DFT results

1. TmPd2Si in Pnma: r2SCAN V/N 17.0 A^3/atom
2. half-Heusler BiPdNd: r2SCAN V/N 26.4 A^3/atom
3. ZrNi4Zn in F-43m: r2SCAN V/N 12.6 A^3/atom
4. Au2BaP4 in Fddd, orthorhombic: r2SCAN V/N 23.3 A^3/atom [expt.: volume 22.54 Å³/atom (293 K, diffraction)]
5. Ba5Hf4S13 in I4/mmm: r2SCAN+rVV10 V/N 25.4 A^3/atom
6. PrAsO4 in I4_1/amd, tetragonal: r2SCAN V/N 14.6 A^3/atom
7. Zn2SiSe4 in I-4, tetragonal: r2SCAN V/N 23.3 A^3/atom
8. MnLuGe2 in Cmmm, orthorhombic: r2SCAN V/N 17.9 A^3/atom